Ti6Cu4In5Pb (Amm2)
functional: r2SCAN+rVV10
volume: 17.2 Å3/atom

cubic dipotassium hexabromorhenate
functional: DFT (PBEsol)
remark: not the ground state
volume: 30.6 Å3/atom
lab value: volume = 31.65 Å³/atom (diffraction)

Y2VIr3 (R-3m)
functional: DFT (PBEsol)
volume: 17.4 Å3/atom

hexagonal zirconium(II) oxide (P-62m, #189)
functional: SCAN+rVV10
volume: 12.8 Å3/atom
lab value: ZrO (Fm-3m): volume = 12.33 Å³/atom (diffraction)